Computed values

When Y2TiSnO7 (Imma) is calculated with r2SCAN+rVV10, the bulk elastic modulus is 198 GPa. In the lab, As4S4 (C2/c) shows a formation enthalpy of -134.7 kJ/mol (298.15 K, fluorine bomb calorimetry). We ran r2SCAN+D4 on As4S4 (C2/c) and found that its formation enthalpy is -0.2 eV atom⁻¹. When Y3Ni3Ga8 (Immm) is calculated with DFT (PBEsol), the shear modulus is 67 GPa and the Young's modulus is 166 GPa. We ran r2SCAN meta-GGA on the (100) surface of MnSc2O4 (Fd-3m) (remark: may be polar) and found that its specific surface energy is 1.6 J m-2. We ran HSE06 under pressure (with r2SCAN+rVV10's cells and pressures) on RbTbO2 (R-3m) (remark: 4f levels left out) and found that its change in the lowest direct HSE06 energy gap per unit volumetric strain is -0.07 eV. When the (100) surface of YNiO3 (Pnma) is calculated with r2SCAN meta-GGA, the specific surface energy is 1.6 J m-2. When NaCdVO4 (Cmcm) is calculated with HSE06 hybrid DFT, the computed energy band gap is 4.7 eV. We ran HSE06 hybrid DFT on Ba2BeN2 (I4/mmm) and found that its computed minimum direct energy gap is 1.71 eV and its computed band-gap energy (incl. SOC) is 1.65 eV.